Simulation summary

DFT-PBEsol predicts that Sc4Pt2PdCu in R-3m has a DOS within ~0.2 eV of E_F of 0.637 states/eV per atom.
r2SCAN-L gives InAl3N3Sb in P3m1 a DOS within ~0.2 eV of E_F of 0.124 states/eV per atom.
v2-sregTM predicts that Fe3Ga in Pm-3n has a DOS within ~0.2 eV of E_F of 0.486 states/eV per atom, a near-E_F spin polarization of -12.37 % and a largest single-site spin moment (m_max) of 2.452 μB. Measurements on Fe3Ga (Fm-3m) find an ordered moment of 2.5 μB (for Fe).
HSE03 gives kotulskite (PdTe) in P6_3/mmc a DOS within ~0.2 eV of E_F of 0.387 states/eV per atom and an average Fermi velocity of 6.720 10⁵ m/s.
WC gives AlB2-type MoB2 (uniaxial [1-100] strain of +1%) a DOS within ~0.2 eV of E_F of 0.495 states/eV per atom and an average Fermi velocity of 6.429 10⁵ m/s.
DFT-PBEsol predicts that Ni3Cu5 in P4mm has a DOS within ~0.2 eV of E_F of 0.931 states/eV per atom.
DFT-HSE06 predicts that RuZn4Cd2 in I4/mmm has a DOS within ~0.2 eV of E_F of 0.345 states/eV per atom, a Voigt–Reuss–Hill shear modulus of 49.14 GPa, a Young's modulus E in the Hill approximation of 126.0 GPa, a C11 of 180.7 GPa, a C12 of 34.23 GPa and a C13 of 74.37 GPa.
DFT-PBEsol gives Hf2VSi2 in P4/mbm a DOS within ~0.2 eV of E_F of 0.508 states/eV per atom.
DFT-PBEsol predicts that KPdF6 in R-3m (-3.6% uniaxial strain along [1-100]) has a DOS within ~0.2 eV of E_F of 1.113 states/eV per atom, an energy difference ΔE with respect to the unstrained lattice of 2.662 meV/atom and an applied uniaxial stress (σ > 0 for tension) of -1.533 GPa.
DFT-PBEsol predicts that D0a NbPt3 ((001) plane strained biaxially by +1%, remaining dimensions unchanged) has a DOS within ~0.2 eV of E_F of 0.608 states/eV per atom, an energy difference ΔE with respect to the unstrained lattice of 5.822 meV/atom and an average in-plane stress (σ_xx + σ_yy)/2 (tensile > 0) of 6.124 GPa.
BEEF-vdW gives MnOBr in Pmmn a DOS within ~0.2 eV of E_F of 0.378 states/eV per atom, a near-E_F spin polarization of 100 % and a largest single-site spin moment (m_max) of 3.807 μB.
HSE06+D3(BJ) predicts that Zr2TaS5Te in Cm (+1% biaxial strain in the (001) plane) has a DOS within ~0.2 eV of E_F of 0.277 states/eV per atom, an energy difference ΔE with respect to the unstrained lattice of 2.102 meV/atom and an average in-plane stress (σ_xx + σ_yy)/2 (tensile > 0) of 1.572 GPa.
LDA (VWN) gives Mn3FeNi2 in P4/mmm a DOS within ~0.2 eV of E_F of 1.121 states/eV per atom, a near-E_F spin polarization of 7.47 % and a largest single-site spin moment (m_max) of 3.210 μB.
DFT-PBEsol gives Ti2IrGa3 in R-3m (on the lattice of Hf2IrGa3) a DOS within ~0.2 eV of E_F of 0.726 states/eV per atom.
DFT-PBEsol gives CuAg6Sb2 in P-62m (remark: doubtful) a DOS within ~0.2 eV of E_F of 0.326 states/eV per atom.
DFT-PBEsol gives Fe6O in P-31m a DOS within ~0.2 eV of E_F of 1.143 states/eV per atom, a near-E_F spin polarization of -16.25 % and a largest single-site spin moment (m_max) of 2.294 μB.
DFT-r2SCAN predicts that MnCoCd2 in P4/mmm has a DOS within ~0.2 eV of E_F of 0.345 states/eV per atom, an average Fermi velocity of 7.255 10⁵ m/s, a near-E_F spin polarization of -14.68 %, a largest single-site spin moment (m_max) of 4.087 μB and an orbital magnetic moment of the most magnetic element of 0.000 μB.
HSE06+D3(BJ) gives 1T-ZrTe2 in P-3m1 (uniaxial [11-20] strain of -2%) a DOS within ~0.2 eV of E_F of 0.159 states/eV per atom and an average Fermi velocity of 4.520 10⁵ m/s.
DFT-HSE06 gives Ti2Fe3Al in P4/mmm (uniaxial [001] strain of +2%) a DOS within ~0.2 eV of E_F of 0.344 states/eV per atom.
DFT-HSE06 gives TaTi2SiC4 in P3m1 (-1.5% biaxial strain in the (10-10) plane) a DOS within ~0.2 eV of E_F of 0.193 states/eV per atom, an energy difference ΔE with respect to the unstrained lattice of 6.000 meV/atom and an average in-plane stress (σ_xx + σ_yy)/2 (tensile > 0) of -5.166 GPa.
DFT-r2SCAN predicts that WRu3CoSi5 in P4mm ((001) in-plane biaxial strain of +2.4%) has a DOS within ~0.2 eV of E_F of 0.456 states/eV per atom, an energy difference ΔE with respect to the unstrained lattice of 19.00 meV/atom and an average in-plane stress (σ_xx + σ_yy)/2 (tensile > 0) of 10.40 GPa.
DFT-PBEsol gives TiMnFePt in Pmmm (uniaxial [001] strain of -2.4%) a DOS within ~0.2 eV of E_F of 0.963 states/eV per atom, an average Fermi velocity of 2.589 10⁵ m/s, a near-E_F spin polarization of -23.87 %, a largest single-site spin moment (m_max) of 2.798 μB, an energy difference ΔE with respect to the unstrained lattice of 2.693 meV/atom and an applied uniaxial stress (σ > 0 for tension) of -1.806 GPa.
r2SCAN+D3(BJ)-ATM gives La2Rh3Zn in R-3m a DOS within ~0.2 eV of E_F of 0.449 states/eV per atom.
DFT-PBEsol gives CuAuSn8 in C222 (remark: doubtful) a DOS within ~0.2 eV of E_F of 0.455 states/eV per atom.
rev-vdW-DF2 predicts that In2GaTe2S in P4mm (at 3 GPa) has a DOS within ~0.2 eV of E_F of 0.387 states/eV per atom.
DFT-r2SCAN gives Zn2InSn2 in I4/mmm a DOS within ~0.2 eV of E_F of 0.347 states/eV per atom.
TPSS gives ScCo3B2 in P6/mmm a DOS within ~0.2 eV of E_F of 0.514 states/eV per atom.
HSE06+D3(BJ) gives HfVSe2Te2 in Cm (remark: doubtful) a DOS within ~0.2 eV of E_F of 0.282 states/eV per atom.
DFT (LDA) gives Ba2PtO2F2 in I4/mmm ((110) plane strained biaxially by -3.6%, remaining dimensions unchanged) a DOS within ~0.2 eV of E_F of 0.391 states/eV per atom.
DFT-HSE06 gives Mn6SiGeC2 in I-42m (+2% biaxial strain in the (001) plane) (remark: doubtful: it relaxed to a cell whose proportions differ from the given one's by over 8%) a DOS within ~0.2 eV of E_F of 0.329 states/eV per atom, a near-E_F spin polarization of -35.15 %, a largest single-site spin moment (m_max) of 3.904 μB, an energy difference ΔE with respect to the unstrained lattice of 7.647 meV/atom and an average in-plane stress (σ_xx + σ_yy)/2 (tensile > 0) of 4.212 GPa.
DFT-PBEsol predicts that Ba2CoAuN in P4/mmm (+0.5% biaxial strain in the (001) plane) has a DOS within ~0.2 eV of E_F of 0.461 states/eV per atom, an energy difference ΔE with respect to the unstrained lattice of 0.430 meV/atom and an average in-plane stress (σ_xx + σ_yy)/2 (tensile > 0) of 0.690 GPa.
optB88-vdW predicts that AgInSb in R3m has a DOS within ~0.2 eV of E_F of 0.402 states/eV per atom and an average Fermi velocity of 10.07 10⁵ m/s.